| compound | symmetry | system | measured | method | result |
|---|---|---|---|---|---|
| LaLiCs2F6 | Fm-3m | - | - | SevenNet-0 (machine-learned potential) | formation energy -3.29 eV per atom |
| zinc-blende ZnO | - | +1% biaxial strain parallel to (111) | unstrained ZnO (P63mc): volume 11.80 Å³/atom (diffraction) | PET-MAD-S 1.6 (machine-learned potential) | volume 11.9 Å³ per atom |